[r2SCAN meta-GGA] HfCoNi₂ (#123): DOS at the Fermi level (SOC included) = 0.52 per eV per atom, spin-orbit-corrected cohesive energy E_coh = 5.28 eV per atom
[HSE06 hybrid DFT] Ba₂Pt₇O₁₈ (#2): calculated smallest valence-to-conduction band separation at the same k-point = 0.72 eV
[r²SCAN+rVV10] Cs₂TlSb (#11): atomic volume = 47.9 Å³ per atom
[r2SCAN meta-GGA] CaPd₂Au₃ (#191): interband part of Im ε(ω) at a photon energy of 0.5 eV = 18, interband part of Im ε(ω) at a photon energy of 0.75 eV = 33, interband part of Im ε(ω) at a photon energy of 1 eV = 18, interband part of Im ε(ω) at a photon energy of 1.25 eV = 26, interband part of Im ε(ω) at a photon energy of 1.5 eV = 26, interband part of Im ε(ω) at a photon energy of 2 eV = 14
[r2SCAN meta-GGA] LaYPd₆ (#123): reflectivity at 450 nm = 53 %, reflectivity at 550 nm = 49 %, reflectivity at 633 nm = 47 %, reflectivity at 650 nm = 47 %
[r2SCAN meta-GGA] AgZnF₃ (#63): atomic volume = 13.2 Å³ per atom [lab value: AgZnF3 (Pm-3m): volume = 11.77 Å³/atom (diffraction)]
[r2SCAN meta-GGA] ErPdPb (#189): interband part of Im ε(ω) at a photon energy of 3 eV = 18, interband part of Im ε(ω) at a photon energy of 5 eV = 8.3
[r²SCAN+rVV10] C₁₄H₁₄N₂NiO₅S₂ (#2): dE_g/dP = -47.3 meV/GPa, calculated band gap volume deformation potential = 0.66 eV, calculated a_V (lowest direct gap) = 0.56 eV, logarithmic derivative of the magnetic moment with respect to volume = 0.01, bulk modulus (K) = 13.9 GPa